Computed values

## Na2MgSeS (space group No. 24)
LAK results
remark: doubtful: the cell isn't fully relaxed
average electron effective mass: 0.30 mₑ

## fcc Ni, (001) facet, 8.7 Å thin film
DFT-PBE results
WF: 4.94 eV
experimental value: work function = 5.22 eV ((001) face)

## BiSbAsPO8 (space group No. 6)
r²SCAN+D4 results
remark: doubtful: the cell and its end members may not have kept one structure
BiSbAs2O8–BiSbP2O8 mixing energy (Pm endmembers as reference): 9.958 meV per atom

## AlN (space group No. 225), C substituting for N (C_N), substituted fraction x = 1/16
PBE0 results
calculated widest DOS gap near the Fermi level E_F: 5.111 eV
calculated energy gap between occupied and unoccupied states: 0.000 eV
total magnetic moment per cell: 1 μ_B
largest local spin magnetic moment μ_spin: 0.203 μ_B
experimental value: undoped AlN (wurtzite, P63mc): band gap = 6.09 eV (single crystal, 10 K, spectroscopic ellipsometry and photoluminescence)

## face-centered cubic Sc
DFT-PBE results
remark: doubtful: the k-mesh, or the interpolation on it, may be too coarse
DOS near E_F (about ±0.4 eV): 1.782 states/eV per atom

## SrAg2AlSb (space group I4mm), La substituting for Sr, 1 in 5
DFT-PBEsol results
remark: doubtful: it includes the strain energy of another functional's geometry
substitution energy E_sub: -0.30 eV

## wurtzite BeO, (10-10) facet, 7.0 Å thin film
DFT-PBEsol results
ionisation energy: 7.08 eV

## TaNbW2S8 (space group No. 44), neutral W vacancy defect (v_W), 24-atom supercell, elemental reference states
DFT-r2SCAN results
remark: doubtful: it includes the strain energy of another functional's geometry
ΔE_f: 6.04 eV